First-principles data

crystal  space group  system  functional  remark  result  measured
AlB2-type ScB2  P6/mmm  -  DFT (LDA)  -  electronic density of states near the Fermi level (within about 0.4 eV) 0.288 states/eV per atom  -
cubic PdSb₂  Pa-3, no. 205  on the lattice of AuSb2  DFT-PBEsol  -  electronic density of states near the Fermi level (within about 0.4 eV) 0.415 states/eV per atom  -
cubic Fe  Fm-3m, no. 225  -  DFT-PBE  doubtful  electronic density of states near the Fermi level (within about 0.4 eV) 1.628 states/eV per atom  -
rock-salt HfC  Fm-3m  -  DFT-PBEsol  -  electronic density of states near the Fermi level (within about 0.4 eV) 0.145 states/eV per atom; modulus of rigidity (Hill average) 192.2 GPa; VRH-averaged elastic modulus E 460.5 GPa; stiffness matrix element C11 547.5 GPa; stiffness matrix element C12 108.0 GPa; stiffness matrix element C44 175.7 GPa  shear modulus 193 GPa (polycrystal, 298 K, C/Hf 0.967, adjusted to zero porosity), Young's modulus 462 GPa (polycrystal, 298 K, C/Hf 0.967, adjusted to zero porosity), C11 500 GPa, C12 114 GPa (B1 NaCl, 298 K), C44 180 GPa (B1 NaCl, 298 K)
InSn  P4/mmm  -  DFT-PBEsol  -  electronic density of states near the Fermi level (within about 0.4 eV) 0.519 states/eV per atom; ω_max(Γ) of the simulation cell 104.4 cm⁻¹  -
B1 ZrC  -  -  PBEsol+SOC  -  electronic density of states near the Fermi level (within about 0.4 eV) 0.163 states/eV per atom  -
B2 AlRh  -  -  DFT-PBEsol  doubtful  electronic density of states near the Fermi level (within about 0.4 eV) 0.289 states/eV per atom  -
B2 AuMg  Pm-3m, no. 221  -  DFT-PBEsol  -  electronic density of states near the Fermi level (within about 0.4 eV) 0.270 states/eV per atom; ω_max(Γ) of the simulation cell 260.3 cm⁻¹  -
hexagonal Al₃HfB₈  P6/mmm, no. 191  -  DFT-PBEsol  -  electronic density of states near the Fermi level (within about 0.4 eV) 0.156 states/eV per atom; modulus of rigidity (Hill average) 121.2 GPa; VRH-averaged elastic modulus E 304.9 GPa; stiffness matrix element C11 483.6 GPa; stiffness matrix element C12 172.0 GPa; stiffness matrix element C13 51.73 GPa  -
bcc V  -  -  AM05  -  electronic density of states near the Fermi level (within about 0.4 eV) 1.569 states/eV per atom  -
L12 Al₃Zr  Pm-3m, no. 221  -  DFT-PBE  doubtful  electronic density of states near the Fermi level (within about 0.4 eV) 0.462 states/eV per atom  -
tetragonal NbHfC₂  P4/mmm, no. 123  1 + 1 superlattice  rev-vdW-DF2  doubtful  electronic density of states near the Fermi level (within about 0.4 eV) 0.295 states/eV per atom  -
Sc4AgRh3  Im-3m  -  WC  -  electronic density of states near the Fermi level (within about 0.4 eV) 0.607 states/eV per atom  -
V3W  Fm-3m  -  DFT-PBEsol  -  electronic density of states near the Fermi level (within about 0.4 eV) 1.346 states/eV per atom; modulus of rigidity (Hill average) 57.47 GPa; VRH-averaged elastic modulus E 159.1 GPa; ω_max(Γ) of the simulation cell 286.1 cm⁻¹; ΔE_mix vs. Im-3m V and Im-3m W -42.76 meV/atom; Poisson's ratio (Hill) 0.384  -
rock-salt TiC  -  -  DFT (LDA)  -  electronic density of states near the Fermi level (within about 0.4 eV) 0.161 states/eV per atom  -
L10 PtPd  -  -  DFT-PBE  -  electronic density of states near the Fermi level (within about 0.4 eV) 1.583 states/eV per atom; ΔE_mix vs. Fm-3m Pd and Fm-3m Pt -25.04 meV/atom  -
tetragonal SnIn₃  I4/mmm, no. 139  -  r2SCAN+rVV10  doubtful: the k-mesh, or the interpolation on it, may be too coarse  electronic density of states near the Fermi level (within about 0.4 eV) 0.438 states/eV per atom  -
fcc Ti  -  -  DFT-PBEsol  -  electronic density of states near the Fermi level (within about 0.4 eV) 1.609 states/eV per atom; ω_max(Γ) of the simulation cell 235.4 cm⁻¹  -
B2 RuSc  Pm-3m, no. 221  -  DFT (LDA)  -  electronic density of states near the Fermi level (within about 0.4 eV) 0.876 states/eV per atom  -
cubic TiZr₃N₄  Pm-3m, no. 221  -  DFT-PBEsol  -  electronic density of states near the Fermi level (within about 0.4 eV) 0.381 states/eV per atom; modulus of rigidity (Hill average) 165.7 GPa; VRH-averaged elastic modulus E 413.2 GPa; ω_max(Γ) of the simulation cell 537.9 cm⁻¹; ΔE_mix vs. Fm-3m TiN and Fm-3m ZrN 53.83 meV/atom; Poisson's ratio (Hill) 0.247  -
PdPt3  Pm-3m  -  DFT-PBE  doubtful  electronic density of states near the Fermi level (within about 0.4 eV) 1.567 states/eV per atom  -
ullmannite NiSbS  -  -  r2SCAN+SOC  -  electronic density of states near the Fermi level (within about 0.4 eV) 0.434 states/eV per atom  -
orthorhombic OsC₂  Pmmn, no. 59  -  DFT-PBEsol  -  electronic density of states near the Fermi level (within about 0.4 eV) 0.294 states/eV per atom; Drude ħω_p (rms average over x, y and z) 5.165 eV; directionally averaged resistivity–mean free path product 12.63 10⁻¹⁶ Ω m²  -
rock-salt TiN  -  -  DFT-PBE  -  electronic density of states near the Fermi level (within about 0.4 eV) 0.427 states/eV per atom; Drude ħω_p (rms average over x, y and z) 7.657 eV; directionally averaged resistivity–mean free path product 6.055 10⁻¹⁶ Ω m²  plasma energy 7 eV